Relaxed structures from a DFT study of α-Ga2O3 (R-3c) with Sn on 3.12% of the Ga sites (1.3×10²¹ cm⁻³); periodic array of neutral dopants, at the undoped r2SCAN lattice

They can include metastable forms, forms that only their symmetry keeps from distorting, and reference structures, such as a clean host or a free molecule. Many lattices were held, and may come from another functional.

A doped cell (31 Ga, 48 O and 1 Sn atoms), relaxed in r2SCAN on the undoped crystal's lattice:
80
Lattice="4.9855 8.6352 0 4.9855 -8.6352 0 -4.9855 -2.8784 -8.9624" pbc="T T T"
Ga 0.004 -8.639 -8.663
Ga -2.494 -4.319 -8.663
Ga 2.495 -4.315 -8.663
Ga 0.002 -0.001 -8.573
O 0.982 -10.079 -7.845
O 0.755 -7.068 -7.836
O -1.51 -5.755 -7.835
O 3.473 -5.755 -7.839
O 0.76 -4.45 -7.835
O -1.736 -2.752 -7.839
O 3.253 -2.748 -7.844
O 0.989 -1.445 -7.84
O -1.743 -0.134 -7.841
O 3.253 -0.131 -7.839
O 0.759 1.577 -7.84
O 0.755 4.189 -7.844
Ga 2.487 -7.193 -7.025
Ga 0.002 -2.887 -7.024
Ga 4.987 -2.88 -7.022
Ga 2.501 1.443 -7.024
Ga 0.002 -5.757 -6.421
Ga -2.496 -1.444 -6.427
Ga 2.5 -1.442 -6.427
Ga 0.001 2.883 -6.427
O 1.744 -8.509 -5.614
O 1.736 -5.883 -5.589
O -0.757 -4.193 -5.588
O 4.237 -4.186 -5.604
O 1.513 -2.873 -5.613
O -0.755 -1.565 -5.611
O 4.231 -1.576 -5.603
O 1.734 0.126 -5.611
O -0.974 1.436 -5.612
O 4.011 1.438 -5.59
O 1.734 2.744 -5.614
O 1.509 5.759 -5.603
Ga 2.507 -4.303 -4.797
Ga 0.001 -0.001 -4.777
Ga 4.994 -0.019 -4.797
Ga 2.476 4.319 -4.796
Ga 2.54 -7.202 -4.218
Ga 4.988 -2.878 -4.186
Ga -0.016 -2.838 -4.217
Ga 2.467 1.402 -4.217
O 3.484 -8.64 -3.368
O 3.242 -5.62 -3.358
O 5.954 -4.317 -3.357
O 1.015 -4.24 -3.382
O 3.259 -2.997 -3.357
O 0.758 -1.301 -3.367
O 5.75 -1.323 -3.357
O 3.487 0.002 -3.358
O 5.795 1.242 -3.384
O 0.749 1.304 -3.368
O 3.167 2.995 -3.383
O 3.248 5.615 -3.357
Ga 4.984 -5.77 -2.541
Ga 2.484 -1.432 -2.541
Ga 7.494 -1.436 -2.541
Sn 4.987 2.877 -2.539
Ga 2.56 -4.275 -1.933
Ga 4.992 -0.08 -1.934
Ga 0.002 0 -1.943
Ga 2.423 4.352 -1.932
O 4.232 -7.066 -1.124
O 4.258 -4.447 -1.109
O 1.733 -2.748 -1.118
O 6.71 -2.727 -1.109
O 3.994 -1.464 -1.109
O 1.74 -0.132 -1.124
O 6.727 -0.126 -1.119
O 4.246 1.524 -1.096
O 1.515 2.872 -1.119
O 6.529 2.912 -1.096
O 4.185 4.196 -1.096
O 4.005 7.196 -1.124
Ga 4.987 -2.879 -0.268
Ga 2.482 1.43 -0.288
Ga 7.494 1.431 -0.287
Ga 4.986 5.772 -0.287
